We ran PBEsol on cubic BaZrO$_{3}$ (Pm$\bar{3}$m, #221) (+1.2% [001] uniaxial strain) and found that its cell volume per atom is 15 Å3/atom. In experiments on unstrained BaZrO3 (Pm-3m), the volume is 14.73 Å³/atom (diffraction).
We ran MACE-MPA-0 (machine-learned potential) on O₆RuSnSr₂ (I4/m) (+3% uniaxial strain along [110]) and found that its cell volume per atom is 13 Å3/atom.
We ran rigid-ion Morse (force field) on BaSr$_{2}$Zr$_{3}$O$_{9}$ (P4/mmm, #123) and found that its cell volume per atom is 15 Å3/atom.
We ran PET-OMat-S (machine-learned potential) on RuCo2NiSi8 (C2/m) and found that its K$_{0}$ is 155 GPa.
We ran PET-OMat-S (machine-learned potential) on BaGa$_{2}$ZrO$_{6}$ (P4/mmm, #123) and found that its elastic constant C$_{44}$ is 90.78 GPa, its Poisson's ratio (Voigt–Reuss–Hill average) is 0.272, its speed of sound (longitudinal, polycrystalline) is 6.567 km/s, its transverse elastic wave velocity in the polycrystal is 3.675 km/s and its Debye temperature from elastic constants is 535.6 K.
When Mg2CuO3 (Immm) is calculated with MACE-MPA-0 (machine-learned potential), the cell volume per atom is 10 Å3/atom.
We ran LDA+U on TaBiV$_{2}$O$_{10}$ (Pm, #6) (fixed TaNbV$_{2}$O$_{10}$ cell) and found that its calculated direct band gap is 1.125 eV.
When TiZrO$_{4}$ (P$\bar{4}$m2, #115) is calculated with TPSS, the calculated direct band gap is 2.448 eV. In experiments on TiZrO4 (alloy, Pbcn), the band gap is 3.65 eV (diffuse reflectance at room temperature).
We ran GW (G0W0@LDA) on HfSnS4 (P-3m1) (at 1 GPa) and found that its calculated direct band gap is 2.481 eV.
We ran HSE06 on Sc$_{7}$AlN$_{8}$ (Cm, #8) (fixed In$_{7}$AlN$_{8}$ cell) and found that its calculated direct band gap is 4.138 eV.
When CdZrO2Br2 (P4mm) (at 1 GPa) is calculated with r2SCAN+rVV10, the cell volume per atom is 18 Å3/atom.
When ThAu$_{2}$ (P6/mmm, #191) is calculated with PBEsol, the formation enthalpy is -0.7 eV per atom.
We ran LDA on wurtzite CdS (P6$_{3}$mc, #186) and found that its frequency of the lowest Γ-point optical mode (negative values denote imaginary frequencies) is 41.78 cm^-1.
When Pb$_{2}$CdSe$_{3}$ (P$\bar{3}$m1, #164) is calculated with PBEsol, the calculated direct band gap is 0.500 eV.
We ran PET-OMat-S (machine-learned potential) on Gd$_{2}$GeSi (Amm2, #38) and found that its frequency of the lowest Γ-point optical mode (negative values denote imaginary frequencies) is 82.50 cm^-1.
We ran LDA on FeCo2Pt (Pmm2) (+1.6% uniaxial strain along [010]) and found that its net spin moment is 1.5 μB per atom.
When HfSi$_{3}$O$_{8}$ (P3m1, #156) (fixed GeSi$_{3}$O$_{8}$ cell) is calculated with SCAN, the calculated bandgap energy is 5.1 eV.
When hcp Cu (P6$_{3}$/mmc, #194) ((0001)-plane biaxial strain: -1.6%) is calculated with GFN1-xTB (tight binding), the frequency of the lowest Γ-point optical mode (negative values denote imaginary frequencies) is 61.43 cm^-1.
We ran vdW-DF-cx on Cd$_{2}$TeSe (Cm, #8) (-3% [010] uniaxial strain) and found that its cell volume per atom is 31 Å3/atom.
We ran r2SCAN on V$_{3}$W$_{4}$N$_{7}$ (P3m1, #156) (-1.6% [0001] uniaxial strain) and found that its density of states N(E) averaged over approximately E$_{F}$ ± 0.4 eV is 0.419 states/eV per atom, its strain energy per atom is 5.688 meV atom⁻¹ and its uniaxial stress σ (positive in tension) is -11.84 GPa.
When Pt$_{5}$NiGe$_{3}$Si (Amm2, #38) (-2% [100] uniaxial strain) is calculated with MACE-MPA-0 (machine-learned potential), the strain energy per atom is 4.214 meV atom⁻¹ and the uniaxial stress σ (positive in tension) is -4.330 GPa.
When Ti (Fm$\bar{3}$m, #225) is calculated with GFN1-xTB (tight binding), the speed of sound (longitudinal, polycrystalline) is 7.367 km/s, the transverse elastic wave velocity in the polycrystal is 3.771 km/s and the Debye temperature from elastic constants is 476.9 K. Measurements on Ti (P63/mmc) find a transverse speed of sound of 3.125 km/s (polycrystal, 295 K). Measurements on Ti (hcp, P63/mmc) find a longitudinal speed of sound of 6260 m/s, or 6.26 km/s. Measurements on Ti (phase not stated) find a Debye temperature of 420 K (calorimetric, from low-temperature heat capacity).
We ran PBEsol on CoNi$_{2}$CuAl$_{4}$ (Pmmm, #47) and found that its a-axis lattice constant is 2.862 Å, its cell parameter along the b axis is 5.745 Å, its unit-cell edge length c is 5.781 Å, its volumetric mass density is 6.075 g/cm^3, its mean nearest-neighbour distance is 2.474 Å and its shortest bond length from Co to its first coordination sphere is 2.475 Å.
When GeSc2Se2Te2 (I-4m2) (-3.6% biaxial strain in the (001) plane, other dimensions held) is calculated with PBE, the strain energy per atom is 34.57 meV atom⁻¹ and the average in-plane normal stress (+ tensile, − compressive) is -6.385 GPa.
We ran SevenNet-l3i5 (machine-learned potential) on InGaSbAs (I2$_{1}$2$_{1}$2$_{1}$, #24) and found that its cell volume per atom is 30 Å3/atom.
When FeZnTe$_{2}$ (P$\bar{4}$m2, #115) (uniaxial [110] strain of +3.6%, laterally clamped) is calculated with rev-vdW-DF2, the max. atomic spin moment m$_{s}$ is 2.759 Bohr magnetons, the strain energy per atom is 3.154 meV atom⁻¹ and the uniaxial stress σ (positive in tension) is 1.130 GPa.
When Si$_{3}$C$_{2}$Ge (Pm, #6) is calculated with PET-OMat-S (machine-learned potential), the cell volume per atom is 13 Å3/atom.
We ran MACE-MPA-0 (machine-learned potential) on HfGe$_{3}$O$_{8}$ (P2, #3) and found that its cell volume per atom is 10 Å3/atom.
When cubic CaSnO$_{3}$ is calculated with PET-OMat-S (machine-learned potential), the cell volume per atom is 13 Å3/atom. Experimentally, it has a volume of 10.97 Å³/atom (diffraction).
When In$_{5}$BN$_{4}$P$_{2}$ (P3m1, #156) is calculated with SevenNet-0+D3(BJ) (machine-learned potential) (remark: without LO-TO splitting), the maximum zone-center phonon frequency (no LO-TO splitting) is 764 cm^-1.
We ran PBEsol on FeSi (P6$_{3}$/mmc, #194) (initialized in the NiAs-type phase) and found that its formation enthalpy is -0.5 eV per atom. As measured, FeSi (P213) has a formation enthalpy of -19 kcal/mol (298 K).
When Ni$_{5}$Au$_{3}$ (I4/mmm, #139) is calculated with r2SCAN, the density of states N(E) averaged over approximately E$_{F}$ ± 0.2 eV is 1.311 states/eV per atom, the spin polarization P close to the Fermi level is -75.28 % and the max. atomic spin moment m$_{s}$ is 0.760 Bohr magnetons.